A neutral V_Cl center (site 1 of 2) in Pb2AgLiCl6 [R3] (cell size N_atoms = 40) was studied in hybrid DFT (HSE06), where its theoretical largest energy gap near the Fermi level equals 1.923 eV, its theoretical HOMO-LUMO energy gap ΔE_HL equals 1.017 eV, its total spin moment per cell equals 1 μ_B and its largest single-site spin moment (m_max) equals 0.198 μ_B.
Within DFT (r2SCAN), a neutral V_Ru center in NiRuTa2Si2 [R3m] (cell size N_atoms = 24) is found to have a theoretical largest energy gap near the Fermi level of 0.426 eV and a theoretical HOMO-LUMO energy gap ΔE_HL of 0.000 eV.
Mo2Hg2O7 [P-1] was studied in hybrid DFT (HSE06), where its theoretical largest energy gap near the Fermi level equals 3.398 eV and its theoretical HOMO-LUMO energy gap ΔE_HL equals 3.398 eV.
A Zr_Sc center (site 1 of 3) in Sc2S3 [R-3] (substituted fraction x = 1/12) was studied in DSH, where its theoretical largest energy gap near the Fermi level equals 1.495 eV, its theoretical HOMO-LUMO energy gap ΔE_HL equals 0.936 eV, its total spin moment per cell equals 1 μ_B and its largest single-site spin moment (m_max) equals 0.431 μ_B. In the lab, Sc2S3 (Fddd) shows an optical gap of 2.53 eV (at an unstated temperature, by diffuse reflectance, on a powder).
ordered Ge0.75Si0.25 [R3m] was studied in hybrid DFT (HSE06), where its theoretical largest energy gap near the Fermi level equals 1.047 eV and its theoretical HOMO-LUMO energy gap ΔE_HL equals 1.047 eV.
Sb substituting for B in cubic BAs [F-43m] (1 in 27) was studied in mBEEF, where its theoretical largest energy gap near the Fermi level equals 1.089 eV and its theoretical HOMO-LUMO energy gap ΔE_HL equals 0.000 eV. When undoped BAs (cubic, F-43m) is measured, the band gap is 1.81 eV.
TiSrO3 [Imma] was studied in DD-r2SCANH, where its theoretical largest energy gap near the Fermi level equals 3.785 eV and its theoretical HOMO-LUMO energy gap ΔE_HL equals 3.785 eV. Experiment gives TiSrO3 (cubic perovskite, Pm-3m) a band gap of 3.25 eV.
Within DD-PBE0, CaH2F4 [Fddd] is found to have a theoretical largest energy gap near the Fermi level of 13.59 eV and a theoretical HOMO-LUMO energy gap ΔE_HL of 13.59 eV.
Mo2NaRb3O8 [P-3m1] was studied in hybrid DFT (HSE06), where its theoretical largest energy gap near the Fermi level equals 6.106 eV and its theoretical HOMO-LUMO energy gap ΔE_HL equals 6.106 eV. In experiments on it, the optical gap is 4.84 eV (UV-vis-NIR diffuse reflectance edge).
Within hybrid DFT (HSE06), a neutral Cu vacancy in SrCu2Se2 [P-3m1] (45-atom cell) is found to have a theoretical largest energy gap near the Fermi level of 1.730 eV and a theoretical HOMO-LUMO energy gap ΔE_HL of 0.000 eV.
Within BEEF-vdW, a P_As center (site 2 of 4) in AlGa6As4Sb3 [P1] (substituted fraction x = 1/8) is found to have a theoretical largest energy gap near the Fermi level of 0.293 eV and a theoretical HOMO-LUMO energy gap ΔE_HL of 0.293 eV.
A Si_Sb center in Na2FrSbS4 [I-42m] (substituted fraction x = 1/4) was studied in r2SCAN+rVV10, where its theoretical largest energy gap near the Fermi level equals 2.314 eV and its theoretical HOMO-LUMO energy gap ΔE_HL equals 0.000 eV.
ordered In0.5Al0.5N [R3m] was studied in hybrid DFT (HSE06), where its theoretical largest energy gap near the Fermi level equals 1.690 eV and its theoretical HOMO-LUMO energy gap ΔE_HL equals 1.690 eV. Experimentally, In0.5Al0.5N (alloy, wurtzite, P63mc) has an optical gap of 2.56 eV (film, sputtered on sapphire, degenerate n-type 10^20-10^21 cm-3, Burstein-Moss shifted).
A neutral O_i center in Ga3In4BP8 [P2] (cell size N_atoms = 32) was studied in TASK, where its theoretical largest energy gap near the Fermi level equals 1.652 eV and its theoretical HOMO-LUMO energy gap ΔE_HL equals 1.652 eV.
Within GW (G₀W₀@r2SCAN), a Cl_S center in PdCs2S2 [Immm] (substituted fraction x = 1/14) is found to have a theoretical largest energy gap near the Fermi level of 1.589 eV and a theoretical HOMO-LUMO energy gap ΔE_HL of 1.589 eV.
α-Si3N4 was studied in GW (G₀W₀@r2SCAN), where its theoretical largest energy gap near the Fermi level equals 6.518 eV and its theoretical HOMO-LUMO energy gap ΔE_HL equals 6.518 eV. When Si3N4 (P31c) is measured, the optical gap is 5.6 eV (powder, diffuse reflectance edge).
Ti substituting for Ga (site 1 of 2) in hexagonal Ga2S3 [P61] (1 in 12) was studied in PBEsol0, where its theoretical largest energy gap near the Fermi level equals 2.971 eV, its theoretical HOMO-LUMO energy gap ΔE_HL equals 2.971 eV, its total spin moment per cell equals 1 μ_B and its largest single-site spin moment (m_max) equals 0.827 μ_B. As measured, undoped Ga2S3 (α, monoclinic, Cc) has an optical gap of 3.44 eV.
Within TASK, AlIn2Sc4N7 [Cm] is found to have a theoretical largest energy gap near the Fermi level of 2.033 eV and a theoretical HOMO-LUMO energy gap ΔE_HL of 2.033 eV.
A Ge_B center (next to 1 F and 3 O) in BiB2O4F [P3_2] (substituted fraction x = 1/6) was studied in PBE0 (remark: doubtful: the cell isn't fully relaxed), where its theoretical largest energy gap near the Fermi level equals 2.213 eV, its theoretical HOMO-LUMO energy gap ΔE_HL equals 2.213 eV, its total spin moment per cell equals 1 μ_B and its largest single-site spin moment (m_max) equals 0.148 μ_B. As measured, undoped BiB2O4F (P32) has a band gap of 4.43 eV (powder, 295 K, UV-Vis diffuse reflectance).
Within MS-PBEl, Zn5CdS2Se4 [P1] is found to have a theoretical largest energy gap near the Fermi level of 1.673 eV and a theoretical HOMO-LUMO energy gap ΔE_HL of 1.673 eV.
An As_S center in Cu2Rb2STe [Amm2] (substituted fraction x = 1/6) was studied in DD-r2SCANH (remark: doubtful), where its theoretical largest energy gap near the Fermi level equals 2.179 eV.
Cl substituting for Te (site 3 of 3) in Cd5HgTe6 [P1] (1 in 18) was studied in DFT-PBEsol, where its theoretical largest energy gap near the Fermi level equals 0.327 eV and its theoretical HOMO-LUMO energy gap ΔE_HL equals 0.000 eV.
A Ca_Sc center (site 2 of 2) in ordered Sc0.5In0.5N [P3m1] (substituted fraction x = 1/8) was studied in AM05 (remark: doubtful: the moment doesn't fit the electron count, so bands are partly filled on this k-mesh), where its theoretical largest energy gap near the Fermi level equals 1.120 eV and its theoretical HOMO-LUMO energy gap ΔE_HL equals 0.000 eV.
Within optB86b-vdW, RbFr5H2Cl4 [P3m1] (dopants on mutually distant sites) is found to have a theoretical largest energy gap near the Fermi level of 2.555 eV and a theoretical HOMO-LUMO energy gap ΔE_HL of 2.555 eV.
Zr substituting for Li in Li2O [Fm-3m] (1 in 32) was studied in SCAN+rVV10, where its theoretical largest energy gap near the Fermi level equals 4.053 eV and its theoretical HOMO-LUMO energy gap ΔE_HL equals 0.000 eV. In the lab, undoped Li2O (Fm-3m) shows a band gap of 8.0 eV (single crystal).
A neutral As vacancy in In3AlP3As [Pmm2] (32-atom cell) was studied in hybrid DFT (HSE06) (remark: doubtful: the moment doesn't fit the electron count, so bands are partly filled on this k-mesh), where its theoretical largest energy gap near the Fermi level equals 0.532 eV, its theoretical HOMO-LUMO energy gap ΔE_HL equals 0.000 eV, its total spin moment per cell equals 0.756 μ_B and its largest single-site spin moment (m_max) equals 0.069 μ_B.
Within hybrid DFT (HSE06), a 2D slab of MoW3S4Te4 is found to have a theoretical largest energy gap near the Fermi level of 1.830 eV and a theoretical HOMO-LUMO energy gap ΔE_HL of 1.830 eV.
An Ag_Cu center in chalcopyrite GaCuTe2 (x_Ag = 10%) was studied in sX-LDA, where its theoretical largest energy gap near the Fermi level equals 1.375 eV and its theoretical HOMO-LUMO energy gap ΔE_HL equals 1.375 eV. In experiments on undoped GaCuTe2 (chalcopyrite, I-42d), the band gap is 1.2 eV (300 K).
Within hybrid DFT (HSE06), a Br_Se center in Ge6SSeTe4 [P1] (substituted fraction x = 1/4) is found to have a theoretical largest energy gap near the Fermi level of 0.702 eV and a theoretical HOMO-LUMO energy gap ΔE_HL of 0.000 eV.
Within DD-r2SCANH, ZnC2O4 [P21/c] is found to have a theoretical largest energy gap near the Fermi level of 7.106 eV and a theoretical HOMO-LUMO energy gap ΔE_HL of 7.106 eV.
Within GW (G₀W₀@r2SCAN), SnCdCu2S4 [Pmn2_1] (remark: doubtful: the result may have an error that comes from the set-up or the analysis) is found to have a theoretical largest energy gap near the Fermi level of 0.363 eV. In experiments on SnCdCu2S4 (tetragonal, I-42m), the band gap is 1.39 eV.
A 2D slab of SnInTe was studied in DFT (r2SCAN), where its theoretical largest energy gap near the Fermi level equals 0.565 eV and its theoretical HOMO-LUMO energy gap ΔE_HL equals 0.565 eV.